Calculated properties

Task: estimate the DFT-PBEsol result for monoclinic bismuth ruthenium titanium oxide (Bi2RuTiO6) (C2/m) (at 16 gigapascals).
Answer: volume per atom 11.3 Å3/atom

Q: What does DFT-PBEsol give for tetragonal intermetallic CdPt2Al (P4/mmm)?
A: The volume per atom is 15.5 Å3/atom.

Task: estimate the PET-OMat-S (machine-learned potential) result for tetragonal intermetallic Zr4RuCo (I422).
Answer: volume per atom 19.4 Å3/atom

Q: What does WC give for C40 TiSi2 (P6222) (at 3 GPa)?
A: The volume per atom is 13.7 Å3/atom.
When TiSi2 (Fddd) at ambient pressure is measured, the volume is 14.14 Å³/atom (diffraction).

Task: estimate the r2SCAN+rVV10 result for trigonal SnWS2Se2 (P-3m1).
Answer: volume per atom 22.0 Å3/atom

Q: What does SevenNet-l3i5 (machine-learned potential) give for trigonal calcium hafnium manganese oxide (Ca3HfMn2O9) (P-3m1)?
A: The volume per atom is 11.9 Å3/atom.

Task: estimate the DFT-PBEsol result for PbHg2Te3 (P-3m1) (at 3 GPa).
Answer: volume per atom 27.6 Å3/atom

Q: What does PET-MAD-S 1.6 (machine-learned potential) give for Rb2Ge3Te5 (C2/m)?
A: The volume per atom is 36.4 Å3/atom.